DFT results

Crystal  Space group  System  Method  Remark  Result  experimental value
orthorhombic silica (SiO2)  Fddd  -0.5% biaxial strain in the (001) plane  BKS (force field)  -  volume 13.7 Å³/atom  unstrained SiO2 (P3121): volume = 12.62 Å³/atom (diffraction)
rhombohedral cesium hexafluoroantimonate (CsSbF6)  R-3  -  MACE-MPA-0 (machine-learned potential)  doubtful  volume 20.8 Å³/atom  volume = 18.62 Å³/atom (diffraction)
monoclinic WNbS3Se  Cm  -  GFN1-xTB (tight binding)  -  volume 16.6 Å³/atom  -
hexagonal Cu2NbN2Br  P-6m2  +4.5% biaxial strain in the (10-10) plane  GGA-PBE  -  theoretical band gap 0.00 eV  -
monoclinic KLaC2O6  Cm  +1.5% biaxial strain in the (001) plane  GGA-PBEsol  -  longest distance from C to its first shell of neighbours 1.321 Å; strain normal to the (001) plane -1.333 %  -
TiSiC2  P63mc  -  AM05+SOC  -  electron effective mass 0.37 m_e  -
monoclinic Au4N3H3  C2  on the lattice of Au4N3F3  PBE+D4  -  density of states within about 0.2 eV of the Fermi level 0.480 states/eV per atom  -
ScBi2SbS6  R3m  -  PBE+D3(BJ)  -  hole mass (harmonic mean over directions) 0.634 m_e  -